Computed values

Crystal; Symmetry; System; Functional; Remark; Result; lab value
NbV7B8 (niobium vanadium boride); C2, monoclinic; under biaxial strain of +1% in the (001) plane; HSE; -; computed bandgap 0.00 eV; -
PdCo4 intermetallic; I4/m, tetragonal; -; BEEF-vdW; doubtful: it includes the strain energy of another functional's geometry; formation energy 0.10 eV per atom; -
Mn4GaC2As; P-6m2; at 4.5 GPa; GGA-PBEsol; -; "spectral reflectance at 589 nm 51.24 %; n at 589 nm 3.663; n at 193 nm 1.546; k at 193 nm 2.821"; -
Mo2In2C (molybdenum indium carbide); P6_3/mmc, hexagonal; -; PET-OMat-S (machine-learned potential); -; formation energy -0.03 eV per atom; -
Fe2Co7Pt3; Cm; -; BEEF-vdW; doubtful: it includes the strain energy of another functional's geometry; formation energy 0.00 eV per atom; -
Nb2Co4AlGa intermetallic; P4/mmm, tetragonal; ordered P4/mmm structure with 100% unlike-atom pairs; GGA-PBEsol; -; "DOS near EF (about ±0.4 eV) 0.519 states/eV per atom; degree of spin polarisation around EF 12.69 %; largest on-site spin moment 0.994 μ_B"; -
Ge5S4Se; I4/m, tetragonal; -; GGA-PBEsol; -; bulk modulus B 70 GPa; -
ZrNbO4 (zirconium niobium oxide); Pmmm, orthorhombic; -; GGA-PBEsol; -; mean atomic volume 12.2 Å³ per atom; -
MgHF; Ima2, orthorhombic; -; RPA@r²SCAN; -; formation energy -2.04 eV per atom; -
BaSiH6; Fm-3m, cubic; -; GGA-PBEsol; -; "isotropic shear modulus μ (Hill approximation) 10.16 GPa; polycrystalline Young's modulus (Hill) 26.97 GPa; stiffness matrix element C11 64.53 GPa; stiffness matrix element C12 6.77 GPa; stiffness matrix element C44 4.13 GPa"; -
Ca2CdO3 (calcium cadmium oxide); P-3m1, trigonal; -; mBEEF; -; computed lowest direct bandgap 3.216 eV; -
rock salt YN; Fm-3m, cubic; under uniaxial strain of +0.75% in the [001] direction; r²SCAN; -; computed lowest direct bandgap 0.974 eV; unstrained YN (Fm-3m): smallest direct gap 1.45 eV (powder, optical absorption edge)
Mn2Al3Ga3 intermetallic; C222, orthorhombic; under biaxial strain of +1.2% in the (001) plane; GGA-PBEsol; doubtful; energy difference ΔE with respect to the unstrained lattice 2.897 meV/atom; -
Nb6Mo intermetallic; C2/m, monoclinic; -; r²SCAN; -; mean atomic volume 17.6 Å³ per atom; -
YTaN2O; P4mm, tetragonal; at a pressure of 10 GPa; r²SCAN; -; "hole effective mass mh* harmonically averaged over directions 0.441 mₑ; isotropic shear modulus μ (Hill approximation) 73.34 GPa; polycrystalline Young's modulus (Hill) 196.3 GPa; stiffness matrix element C11 352.8 GPa; stiffness matrix element C12 159.8 GPa"; -
Ti2Nb2C3 (titanium niobium carbide); R-3m, rhombohedral; -; PBEsol+DMFT; -; computed bandgap 0.00 eV; -